Benchmark for EuMg2Bi2 (P-3m1)

Lattice constant c. Calculations give 7.643 Å with PBEsol. In the lab it is 7.848 Å (trigonal CaAl2Si2-type, 300 K, powder XRD) and 7.852 Å (trigonal CaAl2Si2 type, diffraction).

Lattice thermal conductivity at 300 K. Calculations give 6.2 W/(m K) with r²SCAN+rVV10. In the lab it is 3.9 W/(m K) (thermal conductivity, polycrystal, 305 K, less the electrons' part).

Lattice constant a. Calculations give 4.766 Å with PBEsol. Measurements give 4.772 Å (173 K, diffraction), 4.77 Å (single crystal, single-crystal X-ray diffraction at 200 K) and 4.772 Å (trigonal CaAl2Si2-type, 300 K, powder XRD).

Volume. Calculations give 31.32 Å³/atom with r2SCAN, 30.78 Å³/atom with r²SCAN+rVV10, 30.07 Å³/atom with PBEsol, 31.94 Å³/atom with SevenNet-l3i5 (machine-learned potential), 31.76 Å³/atom with PBE, 31.47 Å³/atom with MACE-MPA-0 (machine-learned potential) and 31.85 Å³/atom with PET-OMat-S (machine-learned potential). Measurements give 30.90 Å³/atom (173 K, diffraction).

Band gap. Calculations give 0.98 eV with HSE06, 0.00 eV with PBE, 0.30 eV with r2SCAN, 0.00 eV with r²SCAN+D4, 0.00 eV with PBEsol, 0.00 eV with LDA and 0.23 eV with r²SCAN+rVV10. In the lab it is 0.3 eV (powder, thermal gap from Arrhenius fit of intrinsic resistivity).

Net moment. Calculations give 1.4 μB/atom with PBEsol, 0 μB/atom with r²SCAN+rVV10, 1.4 μB/atom with r²SCAN+D4, 0 μB/atom with r2SCAN, 1.399 μB/atom with LDA and 1.399 μB/atom with PBE. Measurements give 1.36 μB (saturation moment per atom, trigonal CaAl2Si2-type, single crystal, 2 K, SQUID magnetometry).